Br2ClHfK in Cmcm
functional: r2SCAN
remark: doubtful: the cell and its end members may not have kept one structure
energy of mixing from KHfCl3 and KHfBr3 in the P63/mmc structure: -3.498 meV/atom

barium thiosilicate in P21/m, neutral Vac_Ba (8-fold site), supercell of 28 atoms
functional: TASK
remark: doubtful: the moment doesn't fit the electron count, so bands are partly filled on this k-mesh
net spin moment of the cell: 1.339 μB
largest spin moment on one atom: 0.200 μB

AsBBaIr2(100) in I4mm, t_film = 7.9 Å
functional: LDA
density of states within about 0.2 eV of the Fermi level: 0.452 states/eV per atom

KRhTe2(10-10) in P-3m1, t_film = 14.1 Å
functional: r2SCAN+D3(BJ)
ionization potential: 4.16 eV

AlGa2In3Te6 in Cm
functional: r2SCAN
volume: 28.0 Å³ per atom

KTO in Pm-3m
functional: HSE06
theoretical band gap: 3.61 eV
experimental value: band gap 3.6 eV (powder, diffuse reflectance absorption spectroscopy)

Sn5Se6 in C2/m, (010) surface, 18.4 Å film
functional: r2SCAN
density of states within about 0.2 eV of the Fermi level: 0.205 states/eV per atom

IrNi5 in Cm
functional: PBEsol
density of states within about 0.2 eV of the Fermi level: 1.687 states/eV per atom
spin polarisation near the Fermi level: -59.49 %
shear modulus (Hill average): 94.41 GPa
Young's modulus (Hill average): 251.3 GPa
largest spin moment on one atom: 0.769 μB
Poisson's ratio (Hill average): 0.331

Cd2Zn3Te5 in Cm, Cu substituting for Cd (site 2 of 2), 1 in 6
functional: HSE06
theoretical widest gap near the Fermi level: 1.735 eV
theoretical gap between filled and empty levels: 0.000 eV
experimental value: Cd0.4Zn0.6Te (alloy, zinc blende, F-43m): optical gap 1.7 eV (film, direct; thermally evaporated, annealed at 400 C in Ar, UV-VIS-NIR spectroscopy)

Co5NiRu in R3m
functional: PET-OMat-S (machine-learned potential)
volume: 11.4 Å³ per atom

Mo4Nb in Fmmm
functional: PBEsol
remark: without LO-TO splitting
top optical phonon: 260 cm⁻¹

GeTi(001) in Cmcm, t_film = 5.5 Å
functional: GAM
density of states within about 0.2 eV of the Fermi level: 0.616 states/eV per atom